Calculated properties

Sn3Na in Pm-3m, cubic, uniaxial [001] strain of +2.4%
functional: DFT (PBEsol)
remark: doubtful
average Fermi velocity: 6.959 10⁵ m/s
strain energy per atom: 1.638 meV per atom

Hf2Se3Te in P-3m1, trigonal
functional: PBE+D3(BJ)
mean atomic volume: 25.2 A^3/atom

cubic boron arsenide
functional: DFT (PBE)
hole eff. mass (directional harmonic avg.): 0.232 m_0

ScLiAg2F6 in Fm-3m, cubic, under 6 GPa pressure
functional: DFT (PBE)
Voigt–Reuss–Hill shear modulus: 29.12 GPa
Hill-averaged Young's modulus: 78.59 GPa
second-order elastic constant C11: 135.7 GPa
second-order elastic constant C12: 62.72 GPa
second-order elastic constant C44: 25.03 GPa

Ta2ScYO8 in P2, monoclinic
functional: SevenNet-l3i5 (machine-learned potential)
Voigt–Reuss–Hill shear modulus: 54.51 GPa
Hill-averaged Young's modulus: 145.2 GPa
isotropic Poisson ratio (VRH): 0.332
longitudinal acoustic velocity (polycrystalline average): 5.619 km s⁻¹
polycrystalline transverse sound velocity: 2.820 km s⁻¹
elastic Debye temperature θ_D: 404.7 K

In2PAs in P-4m2, tetragonal
functional: SevenNet-l3i5 (machine-learned potential)
second-order elastic constant C44: 31.73 GPa
isotropic Poisson ratio (VRH): 0.278
H_V (empirical estimate): 4.017 GPa
longitudinal acoustic velocity (polycrystalline average): 4.175 km s⁻¹
polycrystalline transverse sound velocity: 2.314 km s⁻¹
elastic Debye temperature θ_D: 252.6 K

ReV3S8 in P-6m2, hexagonal, under 0.5 GPa pressure
functional: DFT (PBE)
net magnetic moment μ: 0.15 μB/atom

InGaSb2 in C222
functional: DFT (LDA)
density of states N(E) averaged over approximately E_F ± 0.2 eV: 0.397 states/eV per atom
average Fermi velocity: 10.52 10⁵ m/s

AlGa3B2N6 in P-6m2, hexagonal
functional: vdW-DF-cx
calculated bandgap: 1.61 eV

TiSi4C5 in R3m, rhombohedral
functional: DFT (LDA)
mean atomic volume: 10.7 A^3/atom

NbRuBa2O6 in P4/mmm, tetragonal, under 7.5 GPa pressure
functional: PBEsol+U
net magnetic moment μ: 0.11 μB/atom

AgMnAsS3 in Cc
functional: DFT (PBE)
remark: not the ground state
ΔH_f: -0.26 eV atom⁻¹

InGaN2 in P3m1, +2% biaxial strain in the (10-10) plane
functional: PET-OMat-S (machine-learned potential)
remark: without LO-TO splitting
top zone-centre optical mode: 593 cm⁻¹

Au3Fe2 in I4/mmm, tetragonal
functional: EAM (force field)
bulk modulus B: 160 GPa

Sn2CaBaO6 in P4/mmm, tetragonal
functional: DFT (PBE)
min. optical phonon freq. at Γ (imag. as negative): -125.4 cm⁻¹
mean clamped-ion dielectric constant: 4.656
n_∞ (orientational average): 2.158

CoHfGe2Si2 in R3m, rhombohedral, -3% (11-20) biaxial strain, out-of-plane dimension fixed
functional: PET-MAD-S 1.6 (machine-learned potential)
strain energy per atom: 30.95 meV per atom
average in-plane stress (σ_xx + σ_yy)/2 (tensile > 0): -10.96 GPa

Sn5Si3 in P-43m, cubic
functional: DFT (PBE)
remark: doubtful
H_V (empirical estimate): 4.024 GPa
longitudinal acoustic velocity (polycrystalline average): 4.240 km s⁻¹
polycrystalline transverse sound velocity: 2.382 km s⁻¹
elastic Debye temperature θ_D: 254.1 K

corundum-type Ta2Mg4O9
functional: HSE06@PBE
calculated bandgap: 6.17 eV

VTaO5 in P2_1/m, monoclinic, under 10 GPa pressure
functional: DFT (r2SCAN)
mean atomic volume: 12.3 A^3/atom
experimental value: VTaO5 (Pnma) at ambient pressure: volume = 16.19 Å³/atom (diffraction)

GeSn5N8 in Pm, monoclinic
functional: DFT (PBE)
remark: doubtful: the gap is so narrow that the bands may be inverted
electron band mass: 0.11 m_0

AlGa2BN2As2 in P3m1, trigonal
functional: RPBE+D3
density of states N(E) averaged over approximately E_F ± 0.2 eV: 0.080 states/eV per atom

NbTaZrN3 in C2/c, monoclinic, uniaxial [001] strain of +0.5%
functional: DFT (PBE)
mean atomic volume: 11.3 A^3/atom

NbZrC2 in R-3m, rhombohedral
functional: DFT (PBE)
density of states N(E) averaged over approximately E_F ± 0.2 eV: 0.322 states/eV per atom
average Fermi velocity: 6.241 10⁵ m/s

Hg8CuEu2 in P4/mmm, tetragonal
functional: PBE+U
mean atomic volume: 26.7 A^3/atom

ReMo2TaS8 in Pmm2, orthorhombic, (010) plane strained biaxially by +2%
functional: DFT (LDA)
calculated bandgap: 0.44 eV

NiCo4Fe5 in R-3m, rhombohedral
functional: MACE-MPA-0 (machine-learned potential)
min. optical phonon freq. at Γ (imag. as negative): 111.9 cm⁻¹

WTaHf in Imma, orthorhombic
functional: DFT (r2SCAN)
density of states N(E) averaged over approximately E_F ± 0.2 eV: 1.103 states/eV per atom

Co2MgO3 in Cmc2_1, orthorhombic
functional: rigid-ion Morse (force field)
mean atomic volume: 12.0 A^3/atom

GeNi2O4 in I-42m, tetragonal
functional: AM05
highest spin moment of any atom: 1.544 μ_B
experimental value: GeNi2O4 (cubic, Fd-3m): ordered moment = 2.2 μB (for Ni, 4.2 K)

Sn5Si9 in R3m, rhombohedral
functional: DFT (PBE)
ΔH_f: 0.15 eV atom⁻¹

Ga4AsPN2 in P-42m, tetragonal
functional: vdW-DF-cx
mean atomic volume: 16.5 A^3/atom

Ta2LiNaO6 in Cmmm, orthorhombic
functional: HSE06@PBE
calculated minimum direct band gap: 4.638 eV